At the SevenNet-0 (machine-learned potential) level, a neutral vacant sulfur site (Va_S) (4-fold site) in V4GeS8 (#119) (26-atom host supercell, chemical potentials taken from the elemental phases) shows a defect formation enthalpy ΔHf of 1.50 eV.

According to WC, the (001) facet of rocksalt YAs (thickness t = 5.7 Å) (remark: doubtful: it includes the strain energy of another functional's geometry) has a surface energy per unit area of 0.80 J m-2.

At the PBEsol level, a nanosheet of GeWTe3 shows a ΔEf of 0.29 eV per atom.

At the vdW-DF-cx level, the (001) facet of beta-Co (thickness t = 5.2 Å) shows a DOS near EF (about ±0.2 eV) of 1.572 states/eV per atom, a spin polarisation near the Fermi level of -79.99 % and a largest on-site spin moment of 1.835 μ_B.

At the HSE06 level, the (110) surface of zinc-blende BP (F-43m) (11.2 Å film) shows an E_vac − E_CBM of 5.02 eV.

According to rev-vdW-DF2, a nanosheet of GaCCl (#164) (thickness of 2 layers) has an E_vac − EF of 6.11 eV.

At the MACE-MPA-0 (machine-learned potential) level, AgCuCs6O2 (#187) shows a bulk modulus B0 of 7 GPa.

At the HSE06@PBE level, the (001) facet of monoclinic ZrO2 (#14) (thickness t = 5.2 Å) shows a calculated bandgap of 5.85 eV. In the lab, bulk ZrO2 (P21/c) shows a band gap of 5.5 eV.

According to PBE, HfTiNb2Ge8 (C222) has a V/N of 16.7 A^3/atom.

According to PBE, KAgLi2Ta2Nb2O12 (R3) has a ΔEf of -2.44 eV per atom.

At the PBE level, the (001) facet of CaSrSi (#62) (thickness t = 4.5 Å) (remark: doubtful: it includes the strain energy of another functional's geometry) shows a surface energy per unit area of 0.61 J m-2.

According to PBEsol, alpha-quartz SiO2 (remark: doubtful) has a hole effective mass (harmonic mean over directions) of 3.308 m_e.